1. chalcopyrite silver gallium selenide: DFT (LDA) computed E_g^dir 0.160 eV [measured: band gap 1.79 eV (single crystal, 80 K, optical absorption edge)]
2. MgBe3Se4 (space group P-43m, No. 215): DFT-PBEsol volume 19.1 Å^3/atom
3. ZrFe2Ge (space group Fm-3m, No. 225): DFT-r2SCAN (remark: doubtful) average electron effective mass 1.10 m_0
4. Li2HfS2Se (space group C2/m, No. 12): DFT-PBEsol ρ_calc 4.519 g/cm^3, average nearest-neighbor distance ⟨d_NN⟩ 2.419 Å, a-axis lattice constant 19.18 Å, b-axis length 3.728 Å, lattice parameter c 6.899 Å, angle β between the conventional lattice vectors a and c 92.00 °
5. magnesium germanide (Mg2Ge) (space group Pnma, No. 62), (001) in-plane biaxial strain of +0.8%: CHGNet 0.3.0 (machine-learned potential) volume 20.7 Å^3/atom
6. Ta4Mo3W (space group P4/mmm, No. 123): DFT-r2SCAN ΔH_f -0.17 eV per atom
7. NaBaAgHfS4 (space group P-42c, No. 112): MS1 computed E_g^dir 1.958 eV
8. MnFe2MgN (space group P4/mmm, No. 123): SOGGA bulk modulus 202 GPa
9. Na2ZnBr2I2 (space group P1): PET-MAD-S 1.6 (machine-learned potential) (remark: doubtful: it relaxed to a cell whose proportions differ from the given one's by over 8%) lowest zone-centre optic mode frequency (negative when imaginary) 27.19 1/cm
10. C4O2Se4 (space group P21/c, No. 14), (010) in-plane biaxial strain of +0.75%: r2SCAN+D4 volume 19.4 Å^3/atom
11. half-Heusler TiNiGe, under uniaxial strain of +2.4% in the [111] direction, other dimensions fixed: DFT (LDA) computed bandgap energy 0.62 eV
12. Cu2ZnSnS2Se2 (space group P1, No. 1), P1 ordering, 67% unlike pairs: DFT-r2SCAN volume 21.4 Å^3/atom